HSE06 hybrid DFT predicts that O₂Si (space group P2₁) has a calculated lowest direct bandgap of 7.419 eV. Experimentally, O2Si (P42/mnm) has an optical gap of 8.75 eV (single crystal, 290 K, optical absorption threshold).
WC gives CO₂ (space group P4₂/mnm) a calculated lowest direct bandgap of 0.975 eV.
HSE06@PBE predicts that K4HgP2 (space group R-3m) (+1% biaxial strain in the (11-20) plane, other dimensions held) has a calculated lowest direct bandgap of 1.587 eV.
B3LYP gives BaGaBO4 (space group Pnma) (on the lattice of PbGaBO4) a calculated lowest direct bandgap of 5.608 eV.
HSE06 hybrid DFT gives Ca₃Ge₂O₁₄Sc₃Ta (space group P321) (on the lattice of Ca3Sc3Si2TaO14) a calculated lowest direct bandgap of 6.054 eV.
DD-RSH-CAM gives wurtsalt N₂ZnZr a calculated lowest direct bandgap of 4.132 eV.
r2SCAN meta-GGA predicts that Ba₄S₁₀Zr₃ (space group I4/mmm) (-3% uniaxial strain along [110]) has a calculated lowest direct bandgap of 0.949 eV.
HSE06 hybrid DFT gives Ba₉Ge₄O (space group I4/m) (+0.5% uniaxial strain along [001]) a calculated lowest direct bandgap of 0.528 eV, an elastic strain energy of 0.110 meV atom⁻¹ and a σ_uniaxial (tensile > 0) of 0.236 GPa.
HSEsol gives a two-dimensional (2D) nanosheet of ordered SnS₁.₅Se₀.₅ a calculated lowest direct bandgap of 1.947 eV.
evGW0@r2SCAN predicts that AlFe₃InSi₃ (space group P1̄) (+2% biaxial strain in the (001) plane) (remark: doubtful) has a calculated lowest direct bandgap of 0.803 eV.
SCAN+rVV10 gives C₃H₁₂TlN (space group R3m) (at 3 GPa) a calculated lowest direct bandgap of 4.984 eV.
DFT (PBEsol) predicts that Al₂Ca₂F₂GeO₈Si (space group C2) has a calculated lowest direct bandgap of 4.623 eV.